Compound; Space group; Case; Method; Remark; Result; measured
Na3OCl; Pm-3m; neutral Li interstitial, 40-atom cell; DFT-LDA; -; "theoretical width of the largest electronic gap close to E_F 2.048 eV; theoretical gap between the highest occupied and lowest unoccupied levels 0.000 eV"; -
(100) Al4N3F3 surface; C2, #5; slab thickness = 12.2 Å; PET-MAD-S 1.6+D3(BJ) (machine-learned potential); -; specific surface energy 2.2 J/m2; -
zinc-blende InAs; -; neutral As_i, In-rich environment, 32 atoms per supercell; DFT (PBE); -; defect formation enthalpy ΔH_f 3.0 eV; -
ordered W0.5Mo0.5S2; P-6m2, #187; neutral v_S (next to 3 Mo), 24-atom simulation cell, +2% equibiaxial strain parallel to (0001); PBE+D3(BJ); -; "mean outward NN displacement Δr around the defect -0.018 angstrom; maximum atomic displacement in the host lattice 0.045 angstrom"; -
MgCd3Zn2O6; P3m1, #156; Cu_Zn (site 2 of 2), 16.7% Cu-doped; DFT (r2SCAN); -; "unit-cell parameter a 3.418 angstrom; c lattice constant 16.67 angstrom; mean dopant–neighbour distance over the 4 closest atoms 2.017 angstrom; change in cell volume per atom -0.181 %"; -
Ga3Al3Sb2P4; Cm; -; DFT (PBEsol); -; V/N 23 Å^3/atom; -
fluorite-type CoSi2; Fm-3m; (111) surface, 9.3 Å film; DFT-LDA; -; workfunction 5.4 eV; CoSi2 (Fm-3m): work function 4.77 eV (photoemission in ultrahigh vacuum)
Ba2HfZrO6; P4/mmm, #123; N_O (next to 1 Hf and 1 Zr), 16.7% N-doped; DFT (PBEsol); -; "unit-cell parameter a 4.169 angstrom; c lattice constant 8.520 angstrom; mean dopant–neighbour distance over the 2 closest atoms 2.158 angstrom; change in cell volume per atom 1.933 %"; -
Li4Ga4Si3Ge; P-43m, #215; -; PET-OMat-S (machine-learned potential); -; B_0 64 GPa; -
rock-salt LaS; -; -; DFT (PBEsol); -; V/N 24 Å^3/atom; volume 24.24 Å³/atom (diffraction)
BiSb3Se3Te3; Cm, #8; atomically thin sheet, 1-layer-thick film; PBE0@PBE; -; ionization potential 5.7 eV; -
TeSe3O12; P-1, #2; -; MACE-MPA-0+D3(BJ) (machine-learned potential); -; B_0 103 GPa; -
HfZr2TiS8; Amm2, #38; atomically thin sheet, 2-layer stack; PBE+D3(BJ); doubtful; conduction band minimum below the vacuum level 5.7 eV; -
NaCl-type CaTe; -; -; DFT (PBE); -; unit-cell parameter a 6.399 angstrom; a = 6.358 Å (cubic)
VOCl; -; Se_Cl in a sheet, 25% Se-doped; DFT (PBEsol); -; "density of states within about 0.4 eV of the Fermi energy 0.680 states/eV per atom; spin polarization near the Fermi level 93.72 %; net spin magnetisation per cell 7 μ_B; highest spin magnetic moment among all atomic sites 1.739 μ_B"; -
(110) ordered Ta0.25Nb0.75 surface; Fm-3m, #225; slab thickness = 11.6 Å; DFT (PBEsol); -; workfunction 4.7 eV; -